Task: estimate the r²SCAN result for trigonal Bi$_{2}$YLi$_{3}$ (P$\bar{3}$m1, No. 164).
Answer: frequency of the highest optical mode at q = 0 neglecting LO–TO splitting 370 cm^-1, lowest optical phonon frequency 69 cm^-1 and RMS phonon frequency 217 cm^-1

Task: estimate the r²SCAN result for orthorhombic AlMoSi (Fdd2, No. 43).
Answer: frequency of the highest optical mode at q = 0 neglecting LO–TO splitting 446 cm^-1, lowest optical phonon frequency 148 cm^-1 and RMS phonon frequency 282 cm^-1

Task: estimate the r²SCAN result for tetragonal PtLi$_{2}$P$_{2}$ (P4/mbm, No. 127).
Answer: frequency of the highest optical mode at q = 0 neglecting LO–TO splitting 488 cm^-1 and lowest optical phonon frequency -239 cm^-1

Task: estimate the r²SCAN+rVV10 result for KGeCl2F (P21/m).
Answer: frequency of the highest optical mode at q = 0 neglecting LO–TO splitting 535 cm^-1, position of the strongest Raman peak between 120 and 400 cm⁻¹ 282 cm^-1, dS/dΩ of the strongest Raman line within 120–400 cm⁻¹ 122.8 10⁻⁹ per cm and steradian, total Raman efficiency S$_{tot}$ in the 120–400 cm⁻¹ window without LO lines 262.3 10⁻⁹ per cm and steradian and integrated intensity of the strongest Raman peak between 120 and 400 cm⁻¹ relative to the whole spectrum 21 %

Task: estimate the r²SCAN+rVV10 result for trigonal SrNa$_{2}$S$_{2}$ (P$\bar{3}$m1, No. 164).
Answer: frequency of the highest optical mode at q = 0 neglecting LO–TO splitting 238 cm^-1, position of the strongest Raman peak 238 cm^-1, absolute Raman efficiency of the dominant line at wavenumbers greater than 50 cm⁻¹ 43.9 10⁻⁹ per cm and steradian, total Raman efficiency S$_{tot}$ for shifts above 50 cm⁻¹ without LO lines 90.6 10⁻⁹ per cm and steradian and area of the most intense Raman band as a percentage of the total spectral area 48 %

Q: What does r²SCAN give for hexagonal radium carbonate (RaCO$_{3}$) (P6$_{3}$mc, No. 186)?
A: The frequency of the highest optical mode at q = 0 neglecting LO–TO splitting is 1437 cm^-1, the position of the strongest Raman peak between 120 and 400 cm⁻¹ is 135 cm^-1, the dS/dΩ of the strongest Raman line within 120–400 cm⁻¹ is 87.4 10⁻⁹ per cm and steradian, the total Raman efficiency S$_{tot}$ in the 120–400 cm⁻¹ window without LO lines is 156.2 10⁻⁹ per cm and steradian and the integrated intensity of the strongest Raman peak between 120 and 400 cm⁻¹ relative to the whole spectrum is 41 %.

Task: estimate the r²SCAN result for cubic IrCa$_{2}$H$_{6}$ (Fm$\bar{3}$m, No. 225).
Answer: frequency of the highest optical mode at q = 0 neglecting LO–TO splitting 1838 cm^-1, lowest optical phonon frequency 163 cm^-1 and in-phase vibration frequency of H and its periodic replicas 1153 cm^-1

Task: estimate the r²SCAN result for cubic Al$_{3}$Ho (Pm$\bar{3}$m, No. 221).
Answer: frequency of the highest optical mode at q = 0 neglecting LO–TO splitting 286 cm^-1, lowest optical phonon frequency 180 cm^-1 and RMS phonon frequency 213 cm^-1

Q: What does r²SCAN+rVV10 give for orthorhombic stannous bromide (SnBr$_{2}$) (Pnma, No. 62)?
A: The frequency of the highest optical mode at q = 0 neglecting LO–TO splitting is 179 cm^-1, the position of the strongest Raman peak between 120 and 400 cm⁻¹ is 145 cm^-1, the dS/dΩ of the strongest Raman line within 120–400 cm⁻¹ is 2348.1 10⁻⁹ per cm and steradian, the total Raman efficiency S$_{tot}$ in the 120–400 cm⁻¹ window without LO lines is 2834.2 10⁻⁹ per cm and steradian and the integrated intensity of the strongest Raman peak between 120 and 400 cm⁻¹ relative to the whole spectrum is 40 %.

Q: What does r²SCAN+rVV10 give for monoclinic thallium(I) molybdate (Tl$_{2}$MoO$_{4}$) (C2, No. 5)?
A: The frequency of the highest optical mode at q = 0 neglecting LO–TO splitting is 897 cm^-1, the position of the strongest Raman peak between 120 and 400 cm⁻¹ is 292 cm^-1, the dS/dΩ of the strongest Raman line within 120–400 cm⁻¹ is 248.5 10⁻⁹ per cm and steradian, the total Raman efficiency S$_{tot}$ in the 120–400 cm⁻¹ window without LO lines is 846.8 10⁻⁹ per cm and steradian and the integrated intensity of the strongest Raman peak between 120 and 400 cm⁻¹ relative to the whole spectrum is 14 %.

Q: What does r²SCAN give for Na2Zn2AsP (Pmmn)?
A: The frequency of the highest optical mode at q = 0 neglecting LO–TO splitting is 350 cm^-1.

Task: estimate the r²SCAN result for RbKMoO4 (C2/m).
Answer: frequency of the highest optical mode at q = 0 neglecting LO–TO splitting 907 cm^-1, position of the strongest Raman peak between 700 and 1400 cm⁻¹ 907 cm^-1, dS/dΩ of the strongest Raman line within 700–1400 cm⁻¹ 93.7 10⁻⁹ per cm and steradian, total Raman efficiency S$_{tot}$ in the 700–1400 cm⁻¹ window without LO lines 125.6 10⁻⁹ per cm and steradian and integrated intensity of the strongest Raman peak between 700 and 1400 cm⁻¹ relative to the whole spectrum 31 %

Q: What does r²SCAN give for LiRhInAl (F-43m)?
A: The frequency of the highest optical mode at q = 0 neglecting LO–TO splitting is 391 cm^-1, the lowest optical phonon frequency is 162 cm^-1 and the RMS phonon frequency is 237 cm^-1.

Q: What does r²SCAN give for tetragonal Sr$_{2}$Li$_{2}$H$_{5}$Cl (P4mm, No. 99)?
A: The frequency of the highest optical mode at q = 0 neglecting LO–TO splitting is 1156 cm^-1, the position of the strongest IR band is 542 cm^-1, the IR intensity ratio I$_{max}$/ΣI is 28 %, the IR intensity of the strongest mode is 3827 km/mol per formula unit and the total IR intensity per unit volume is 95.52 km/mol per Å³.

Task: estimate the r²SCAN result for KGdIrH6 (F-43m).
Answer: frequency of the highest optical mode at q = 0 neglecting LO–TO splitting 1848 cm^-1, lowest optical phonon frequency 86 cm^-1 and in-phase vibration frequency of H and its periodic replicas 1166 cm^-1

Task: estimate the r²SCAN result for trigonal potassium aluminum molybdate (KAlMo$_{2}$O$_{8}$) (P$\bar{3}$m1, No. 164).
Answer: frequency of the highest optical mode at q = 0 neglecting LO–TO splitting 1016 cm^-1, position of the strongest Raman peak between 120 and 400 cm⁻¹ 376 cm^-1, dS/dΩ of the strongest Raman line within 120–400 cm⁻¹ 170.0 10⁻⁹ per cm and steradian, total Raman efficiency S$_{tot}$ in the 120–400 cm⁻¹ window without LO lines 263.8 10⁻⁹ per cm and steradian and integrated intensity of the strongest Raman peak between 120 and 400 cm⁻¹ relative to the whole spectrum 30 %
As measured, it has a highest zone-centre phonon of 1003 cm⁻¹ (powder, 295 K, Raman spectroscopy).